Ca3Si2O7 in P21/c / r2SCAN / net magnetic moment: 0.00 μB/atom
Ni8Rh3 in C2/m / r2SCAN / density: 10.12 g/cm³ / energy above competing phases: 21 meV/atom / cohesive energy: 4.85 eV/atom / states at Fermi level: 1.03 per eV per atom
Ag$_2$CuRuO$_4$ in P2/m, No. 10 / Boltzmann equation in r²SCAN+U / share of the lattice thermal conductivity that is tunnelling between modes at 300 K by the Boltzmann equation in r2SCAN+U: 5.00 % / mean width of the phonons, as a share of their frequency, in r2SCAN+U at 300 K: 3.2 %
zinc-blende MgSe in F-43m, No. 216 / r2SCAN / bulk modulus: 50 GPa; vs experiment: MgSe (Fm-3m): bulk modulus = 62.8 GPa (powder, energy-dispersive X-ray diffraction under pressure)
Ti10Si3As3 in P-62m / r2SCAN / plasma energy in r2SCAN: 2.39 eV / resistivity at 300 K of a square wire 8 nm wide in r2SCAN: 38.9 μΩ cm / phonon-limited resistivity at 77 K by Ziman's formula in r2SCAN: 9.51 μΩ cm / Drude lifetime of the electrons at 300 K in r2SCAN: 11.7 fs / rise of the phonon-limited resistivity with temperature at 300 K: 0.378 % per K / ratio of the highest to the lowest resistivity by direction in r2SCAN: 5.02
Cs$_2$Pd$_2$Sn in R-3m, No. 166 / r²SCAN+rVV10 / formation energy: -0.32 eV/atom
KNbCl$_6$ in F-43m, No. 216 / r²SCAN+rVV10 / net magnetic moment: 0.00 μB/atom
CrV(P2O7)2 in P1 / r²SCAN+U / calculated least direct gap: 0.65 eV